First-principles data

Li2MnN2 (Ibam), (110) surface; r2SCAN; surface energy 0.84 J/m²
TiNiSi-type TiPtGe; r2SCAN; shear modulus 80 GPa; Young's modulus 210 GPa
orthorhombic BaYAgSe3 (Cmcm, no. 63), neutral vacancy on the selenium sublattice (V_Se), Se-rich; r2SCAN+rVV10; formation energy 2.82 eV
orthorhombic ruthenium tetracarbonyl (Ibam, no. 72), substitutional boron impurity at the carbon site (B_C); the study of a defect (r2SCAN+rVV10, against HSE06's band edges, with one trapped carrier's self-interaction removed); defect's formation energy in mid-gap, under the growth that favours it 1.99 eV
Ca2Pt7AlP3 (I-4m2); r2SCAN; shear modulus 57 GPa; Young's modulus 153 GPa
Pd48AlP15 (Cm); r2SCAN; formation energy -0.52 eV per atom
monoclinic In3AsP2 (Cc, no. 9); r2SCAN; density 5.00 g/cm³; energy above competing phases 3 meV/atom; cohesive energy 3.19 eV/atom
Bi2Ta3S6 (P63/mcm), (0001) surface; r2SCAN+rVV10; surface energy 0.53 J/m²
TaXe8I7F56 (I4), (100) surface; r2SCAN+rVV10; surface energy 0.21 J/m²
monoclinic MgV3O6 (C2/m, no. 12); r2SCAN; calculated band gap 0.21 eV
Sb2Te3 (C2/m); r2SCAN+D4; density 6.15 g/cm³; energy above competing phases 35 meV/atom; vs experimental value: Sb2Te3 (rhombohedral, R-3m): density 6.5 g/cm³
hexagonal Ta5Ge3B (P6_3/mcm, no. 193); r2SCAN; volume 15.1 Å³ per atom
hexagonal Th5Pb4(0001) slab (P6_3/mcm, no. 193); r2SCAN; work function 3.44 eV
Sr6Ga5N (R-3c), (01-15) surface; r2SCAN; surface energy 0.67 J/m²
monoclinic Cu2B2Se3S(101) slab (C2, no. 5); r2SCAN; surface energy 0.38 J/m²
triclinic ordered Hf0.25Zr0.75O2 (P-1, no. 2); HSE06; calculated band gap 5.28 eV
rhombohedral AgPbBr3 (R3c, no. 161); r2SCAN+rVV10; density 5.92 g/cm³; energy above competing phases 36 meV/atom; cohesive energy 2.91 eV/atom
orthorhombic Ba3Ti3O8 (Cmcm, no. 63); r2SCAN; volume 14.4 Å³ per atom
tetragonal WZnAl2 (I4/mmm, no. 139); r2SCAN; formation energy -0.15 eV per atom
RhPS (P213); r2SCAN+rVV10; magnetic moment 0.00 μB per atom
tetragonal Nb4O5(201) slab (P4_2/nmc, no. 137); r2SCAN (remark: on (201), next to Nb); barrier to splitting adsorbed H2 in r2SCAN 0.25 eV; energy of H2's fragments side by side in r2SCAN -0.67 eV; transition-state energy for splitting H2 in r2SCAN -0.11 eV
tetragonal V4C (I4_1/amd, no. 141), helium interstitial (He_i); r2SCAN; binding energy of one added He atom -3.37 eV; volume that one added He atom takes up 3.7 Å³; change of the cell's net moment with one He atom added 0.00 μB
orthorhombic SrLaInO4 (Pca2_1, no. 29); HSE06; calculated least direct gap 4.31 eV
rhombohedral Ta2W5 (R-3m, no. 166); LDA; formation energy -0.10 eV per atom
perovskite YRuO3; HSE06; calculated least direct gap 1.83 eV; vs experimental value: band gap 0.07 eV (temperature dependence of resistivity)
tetragonal La5PdSe4 (I4/m, no. 87); r2SCAN; bulk modulus 69 GPa
LaSc15In32O72 (P3); r2SCAN; formation energy -2.47 eV per atom
Ruddlesden-Popper Ca3Ti2O7, substitutional arsenic impurity at the titanium site (As_Ti); the study of a defect in HSE06 (in r2SCAN's lattice); defect's donor level by HSE06, below the conduction-band bottom 0.32 eV; defect's acceptor level by HSE06, above the valence-band top 3.76 eV; defect's deepest level by HSE06, from the nearer band edge 0.32 eV
In32P31F (P-43m); r2SCAN+rVV10; density 4.76 g/cm³
triclinic Pr2Mo4O15 (P-1, no. 2); HSE06; density 4.52 g/cm³; energy above competing phases 10 meV/atom
orthorhombic MnCoSi (Pnma), neutral Co vacancy; r2SCAN; change of the net moment by a vacancy -1.11 μB
orthorhombic SmNiSi3 (Cmmm, no. 65); r2SCAN; density 5.82 g/cm³; energy above competing phases -2 meV/atom; states at Fermi level 0.24 per eV per atom